First-principles data

At the r²SCAN+SOC level, La2AsTe (space group R-3m) ((11-20) in-plane biaxial strain of -0.5%) shows a volume of 31.7 Å3/atom. According to PET-MAD-S 1.6 (machine-learned potential), Y4SbS3 (space group I4/mmm) has a volume of 23.4 Å3/atom. At the DD-r²SCANH level, CdHgZn2Se4 (space group P-42m) shows a calculated E_g of 1.51 eV. At the r2SCAN level, YGaAl2N4 (space group P-42m) (on the lattice of InGaAl2N4) shows an effective mass of electrons of 0.26 m_e. According to rVV10, 1T-platinum(IV) selenide has a volume of 21.8 Å3/atom. Experiment gives PtSe2 (P-3m1) a volume of 20.18 Å³/atom (diffraction). According to r2SCAN, ordered Ir2Ge0.5Si0.5 (space group P4/mmm) has a lowest optical phonon frequency at Γ (imaginary shown as negative) of 101.6 cm^-1. At the LAK level, ZrAuIn2 (space group P4/mmm) (remark: doubtful: it includes the strain energy of another functional's geometry) shows a ΔH_f of -0.35 eV/atom. At the HSE06 level, Ca2TeO (space group P4/mmm) (remark: doubtful: it includes the strain energy of another functional's geometry) shows a ΔE_mix vs. Fm-3m CaO and Fm-3m CaTe of 721.0 meV/atom. At the PET-OMat-S (machine-learned potential) level, SnNi2Sc2 (space group Immm) shows a volume of 17.4 Å3/atom. Experimentally, SnNi2Sc2 (P4/mbm) has a volume of 17.00 Å³/atom (diffraction). At the PBEsol level, BaLi2SbP (space group I4mm) shows a ΔH_f of -0.81 eV/atom. According to PET-OMat-S (machine-learned potential), Al2Tl2SSe3 (space group P3m1) (-1% biaxial strain in the (0001) plane) has a lowest optical phonon frequency at Γ (imaginary shown as negative) of 28.49 cm^-1. According to PBEsol, ordered Ga0.4Al0.6P0.8As0.2 (space group Imm2) ((010) in-plane biaxial strain of +1.2%) has a volume of 21.1 Å3/atom. At the rev-vdW-DF2 level, silver tantalate (space group C2/m) ((010) in-plane biaxial strain of -0.8%) shows a calculated minimum direct energy gap of 1.884 eV. According to SOGGA, AuSn2 (space group R-3m) (+0.75% shear strain between [11-20] and [0001]) has a lowest optical phonon frequency at Γ (imaginary shown as negative) of 102.8 cm^-1. At the r2SCAN level, AgGaO2 (space group I-42d) shows a density of 6.434 g cm⁻³, a ⟨d_NN⟩ of 1.978 Å, a unit-cell parameter a of 5.113 Å, a lattice constant c of 8.275 Å and a mean O-site bond distance (CN = 4) of 2.113 Å. According to LDA, MgSbO2F (space group P2_1/m) has an effective mass of electrons of 1.10 m_e.